Task: estimate the rSCAN result for monoclinic HfSi3C3Sn (Cm) (remark: doubtful: it includes the strain energy of another functional's geometry).
Answer: energy of formation 0.18 eV/atom

Task: estimate the LDA result for trigonal Ga3InSe2S2 (P3m1) (+3% axial strain in the [1-100] direction).
Answer: energy relative to the unstrained cell 5.445 meV/atom and uniaxial stress, positive in tension 2.494 GPa

Task: estimate the PBEsol result for tetragonal AuCs2Br4 (I4/mmm).
Answer: density 5.101 g/cm³, mean distance to the nearest neighbour 2.926 Å, lattice constant a 5.451 Å, lattice constant c 17.14 Å and mean distance from the Br site to its first shell of neighbours 2.686 Å

Q: What does LDA give for tetragonal TiBi2HgO6 (P4mm)?
A: The theoretical band gap is 1.69 eV.

Q: What does HSE03 give for GeSn3S3Se5 (P3m1)?
A: The theoretical band gap is 0.49 eV.

Q: What does MACE-MPA-0 (machine-learned potential) give for rhombohedral BaSrTi2O6 (BST50) (R3m)?
A: The energy of formation is -3.26 eV/atom.

Task: estimate the rVV10 result for WTiO4 (Cmmm).
Answer: density of states within about 0.2 eV of the Fermi level 0.594 states/eV per atom

Task: estimate the PBEsol result for tetragonal Ti2PbSrO6 (I-42m).
Answer: lattice constant a 5.518 Å, lattice constant c 7.840 Å, density 6.770 g/cm³, mean distance to the nearest neighbour 2.097 Å, shortest distance from O to its first shell of neighbours 1.957 Å and longest distance from O to its first shell of neighbours 1.960 Å

Q: What does MACE-MPA-0 (machine-learned potential) give for orthorhombic Sn2HfGeO8 (Pmmm) (+1.6% (100) biaxial strain)?
A: The volume is 12.2 Å³/atom.

Task: estimate the r2SCAN+D3(BJ) result for MoReS4 (C2/m) (+1% uniaxial strain along [001]).
Answer: lattice constant a 25.09 Å, lattice constant b 3.138 Å, lattice constant c 5.564 Å, density 6.375 g/cm³, mean distance to the nearest neighbour 2.383 Å and shortest distance from S to its first shell of neighbours 2.367 Å

Q: What does PBEsol give for NiSi2 (Fm-3m)?
A: The elastic constant C44 is 75.86 GPa, the Poisson's ratio (Hill average) is 0.352, the longitudinal speed of sound in a polycrystal is 6.847 km/s, the transverse speed of sound in a polycrystal is 3.275 km/s and the elastic Debye temperature is 465.8 K.

Q: What does PBE give for hexagonal BiGaCu6 (P-6m2) (-1% (0001) biaxial strain)?
A: The lattice constant a is 5.617 Å, the lattice constant c is 4.258 Å, the density is 9.419 g/cm³, the mean distance to the nearest neighbour is 2.602 Å, the shortest distance from Bi to its first shell of neighbours is 2.792 Å and the longest distance from Bi to its first shell of neighbours is 2.809 Å.

Q: What does MACE-MPA-0 (machine-learned potential) give for monoclinic Al3GaIn2N6 (Cm) (remark: without LO-TO splitting)?
A: The top optical phonon is 746 cm-1.

Task: estimate the PBE result for MgSnN2 (R3m).
Answer: elastic constant C44 44.85 GPa

Task: estimate the LDA result for hexagonal MoWS4 (P-6m2).
Answer: mean electronic relative permittivity 12.40

Task: estimate the revPBE+D3 result for tetragonal ZnMg3O4 (P4/mmm) (remark: doubtful: it includes the strain energy of another functional's geometry).
Answer: energy of formation -2.33 eV/atom

Task: estimate the PBE result for orthorhombic PbCsF2I (Pmmm).
Answer: lattice constant a 4.354 Å, lattice constant b 4.625 Å, lattice constant c 16.04 Å, density 5.192 g/cm³ and mean distance to the nearest neighbour 2.850 Å

Task: estimate the vdW-DF-cx result for orthorhombic Hg3Pb3STe5 (Pmmm) (remark: doubtful: it includes the strain energy of another functional's geometry).
Answer: energy of formation -0.16 eV/atom

Task: estimate the r2SCAN+D3(BJ) result for rock-salt bismuth monoselenide (remark: doubtful: it includes the strain energy of another functional's geometry).
Answer: energy of formation -0.16 eV/atom
When BiSe (P-3m1) is measured, the formation enthalpy is -44 kJ/mol, or -0.228 eV/atom (298.15 K, solution calorimetry).

Q: What does LDA give for tetragonal Pb3STe2 (I4/mmm)?
A: The theoretical band gap is 0.25 eV.

Task: estimate the PBE result for tetragonal PbCaS2 (P4/mmm).
Answer: lowest optical phonon at the zone centre (negative if imaginary) 69.16 cm⁻¹

Q: What does optB88-vdW give for hexagonal InAu2 (P6_3/mmc)?
A: The density of states within about 0.2 eV of the Fermi level is 0.271 states/eV per atom.

Q: What does LDA give for MnCo2Pd (P4mm) (remark: doubtful: it relaxed to a cell whose proportions differ from the given one's by over 8%)?
A: The net moment is 0.45 μB/atom.

Task: estimate the r2SCAN result for orthorhombic ZnGeN2 (zinc germanium nitride) (Ima2) (P = 5 GPa).
Answer: longest distance from Zn to its first shell of neighbours 2.045 Å and change in volume -6.076 %

Task: estimate the LDA result for an ultrathin sheet of SnGeS4 (uniaxial strain of +2% in the sheet plane, transverse to the shortest primitive vector).
Answer: electron affinity 5.99 eV

Task: estimate the GW (G0W0 from PBE) result for cuprite (cuprous oxide) (P = 2 GPa).
Answer: theoretical band gap 1.26 eV
Measurements on Cu2O (Pn-3m) at ambient pressure find a band gap of 2.1 eV (direct).

Task: estimate the PBE+D3(BJ) result for monoclinic W4SeS7 (Cm) (-1.6% (100) biaxial strain).
Answer: volume 17.3 Å³/atom

Q: What does PBE+D3(BJ) give for wurtzite GaN (P63mc) (remark: without LO-TO splitting)?
A: The top optical phonon is 671 cm-1.
As measured, it has a highest zone-centre phonon of 692 cm⁻¹ (300 K, inelastic x-ray scattering).

Task: estimate the r2SCAN result for trigonal PbGeCO (P3m1).
Answer: mean Fermi velocity 2.918 10⁵ m/s

Task: estimate the PBE result for WO3 (P4/nmm).
Answer: volume 14.1 Å³/atom
As measured, it has a volume of 13.83 Å³/atom (diffraction).

Q: What does MACE-MPA-0 (machine-learned potential) give for monoclinic Ni2Co2Fe3 (Cm)?
A: The volume is 11.5 Å³/atom.

Task: estimate the optB88-vdW result for orthorhombic CuF2 (copper(II) fluoride) (Pbca) (+1% axial strain in the [100] direction).
Answer: theoretical smallest direct gap 0.834 eV